RbBSe3 (P2_1/c), +0.8% biaxial strain in the (100) plane | PBE0@PBE | computed direct band gap 3.365 eV
α-TeO2 (P4_12_12), -1.5% biaxial strain in the (100) plane | DFT (PBE) | computed direct band gap 2.941 eV; vs experiment: unstrained TeO2 (alpha-TeO2 (paratellurite), P41212): smallest direct gap = 3.79 eV (powder, diffuse reflectance spectroscopy)
empressite (AgTe), -2.4% biaxial strain in the (001) plane | DFT (PBE) | computed direct band gap 0.343 eV; vs experiment: unstrained AgTe (orthorhombic, Pnma): band gap = 0.73 eV
GeBi2Te4, sheet | HSE06@PBE | computed direct band gap 1.512 eV